Calculated properties

When A15 Ta₃Au (+1.5% (001) biaxial strain) is calculated with EAM (force field), the cell volume per atom is 19.3 A^3/atom. Measurements on unstrained Ta3Au (Pm-3n) find a volume of 17.78 Å³/atom (diffraction).
We ran revPBE on TiF₂ (titanium fluoride) (Fm-3m) and found that its net magnetization is 0.67 Bohr magnetons per atom.
When W2Mo2S3Se5 (P3m1) (at 4 GPa) is calculated with PBE+D3(BJ), the wavenumber of the lowest-lying optical phonon at the Brillouin zone centre (negative if imaginary) is 26.11 cm⁻¹ and the ε_∞ (isotropic average) is 14.26.
When CdVO₃ (cadmium vanadium oxide) (Cmcm) (Cmc2₁ starting structure) is calculated with LDA, the cell volume per atom is 15.7 A^3/atom. Experimentally, CdVO3 (Pnma) has a volume of 13.39 Å³/atom (diffraction).
We ran PBEsol on NaLiFe2F6 (Amm2) and found that its length of lattice vector a is 7.431 Å, its cell parameter along the b axis is 2.822 Å, its length of lattice vector c is 10.18 Å, its density is 3.978 g/cm³, its average nearest-neighbor distance is 2.070 Å and its shortest Fe nearest-neighbour distance is 2.045 Å.
When ZrTi₉Ge₆ (zirconium titanium germanide) (Amm2) (+1.6% biaxial strain in (010), no Poisson relaxation) is calculated with PET-OMat-S (machine-learned potential), the E_strain is 6.931 meV/atom and the mean in-plane stress σ_∥ (positive = tensile) is 4.030 GPa.
When NbMoS₃Se (P3m1) is calculated with LDA, the electronic DOS in a window of about ±0.2 eV centered on the Fermi energy is 0.457 states/eV per atom.
We ran r2SCAN on TaNb2N3 (R32) and found that its E_f is -1.37 eV per atom.